Benchmark for C2H5N5 (P21/c)

Volume
- calculated, r2SCAN+rVV10: 8.3 Å³/atom
- expt.: 8.71 Å³/atom (293 K, diffraction)